Calculated properties

Li4GeSiS6 (Cm), Mg dopant on a Li site (site 2 of 2), 1 in 12 by DFT-PBE => M_tot per cell 1 μ_B, largest on-site spin moment 0.154 μ_B
CuInTe2 (copper indium ditelluride) (I-42d), (110) face, 8.7 Å film by DFT (LDA) => electron affinity (EA) 4.04 eV
Sn3CaSe3S (Pm-3m) by MACE-MPA-0+D3(BJ) (machine-learned potential) => mean atomic volume 25.9 Å^3/atom
Cd2Al2Mg3 (Cm) by DFT (LDA) => mass per unit volume 4.338 g/cc, average nearest-neighbor distance 2.939 Å, length of lattice vector a 9.659 Å, cell parameter along the b axis 3.069 Å, unit cell dimension c 9.110 Å, β (conventional cell) 94.36 degrees
PtPdSe2S2 (P21/c), (001) surface, 8.4 Å film by HSE06@PBE => theoretical lowest direct band-gap energy E_dir 0.801 eV
AlCu2Ni (R-3m), (11-20) face, 6.5 Å film by DFT-PBEsol => D(E) averaged from about 0.2 eV below to about 0.2 eV above E_F 0.616 states/eV per atom
cubic strontium disilicide, (001) face, 9.7 Å film by DFT-PBEsol => E_vac − E_F 3.60 eV
ordered AlP0.5As0.5 (R3m), neutral P vacancy defect, 52-atom cell by DFT (LDA) => average nearest-neighbor outward relaxation at the defect site -0.216 Å, largest host-atom relaxation distance 0.629 Å
Zr2SnBaO6 (Pmm2) by DFT-r2SCAN => length of lattice vector a 4.173 Å, cell parameter along the b axis 8.358 Å, unit cell dimension c 4.236 Å, mass per unit volume 6.007 g/cc, average nearest-neighbor distance 2.158 Å, average bond length from Sn to its 4 closest atoms 2.357 Å
YSc2N3 (Immm), (010) surface, 7.0 Å film by DFT-PBEsol => IP 3.40 eV
ZrMo2O8 (zirconium(IV) molybdate) (P-3m1), 2D sheet, 3 layers by PBE0@PBE => IP 10.38 eV
PdIrGe (P4/nmm) by rVV10 => D(E) averaged from about 0.4 eV below to about 0.4 eV above E_F 0.649 states/eV per atom
Mo4S5Se3 (P3m1), neutral S vacancy (site 4 of 5), 36-atom cell, from the pure elements by DFT (LDA) (remark: doubtful: it includes the strain energy of another functional's geometry) => formation energy E_f 3.58 eV
SnPb4Se3Te2 (R3m), (11-20) face, 8.9 Å film by DFT-PBE => E_surf 0.21 J/m²
wurtzite magnesium telluride, (11-20) face, 16.0 Å film by DFT-PBEsol => IP 5.89 eV
ceria (cerium(IV) oxide), (111) face, 6.2 Å film by DFT-HSE06 => IP 7.09 eV [experiment: CeO2 (Fm-3m): ionisation energy 7.55 eV (film, (111) face, photoelectron spectroscopy)]
In4AlGaAs6 (Cm) by RPBE (remark: doubtful: it includes the strain energy of another functional's geometry) => formation energy per atom -0.29 eV per atom
Ge3Si3N8 (R3) by DFT-PBEsol => second-order elastic constant C13 114.3 GPa, second-order elastic constant C33 468.0 GPa, second-order elastic constant C44 105.8 GPa
SnPbI6 (R3), 2D sheet, 1 layer by PBE+D3 => electron affinity (EA) 5.50 eV
Al2InScO6 (R3) by DFT-PBE => mean atomic volume 10.6 Å^3/atom
GeSb2Se4 (R3m) by rev-vdW-DF2 (remark: doubtful: the gap is so narrow that the bands may be inverted) => electron effective mass 0.16 m0
Ta2W2CN3 (P3m1), (11-20) surface, 7.3 Å film by DFT-r2SCAN => E_vac − E_F 4.72 eV
CoNiCu (Imm2), (010) surface, 9.0 Å film by DFT-PBEsol => E_vac − E_F 4.88 eV
ordered Hf0.75Zr0.25O2 (Amm2), neutral O vacancy defect (site 2 of 6), 24-atom cell, from the pure elements by RPBE (remark: doubtful: it includes the strain energy of another functional's geometry) => formation energy E_f 5.64 eV